Calculated properties

Measurements on LaFeO3 (Pnma) find an ordered moment of 4.4 μB (for Fe, 110 K, neutron powder diffraction). Calculations on lanthanum orthoferrite (R-3c, no. 167) (90° magnetic spiral) with PBEsol (remark: doubtful) yield a maximum local spin moment of 2.628 μ_B.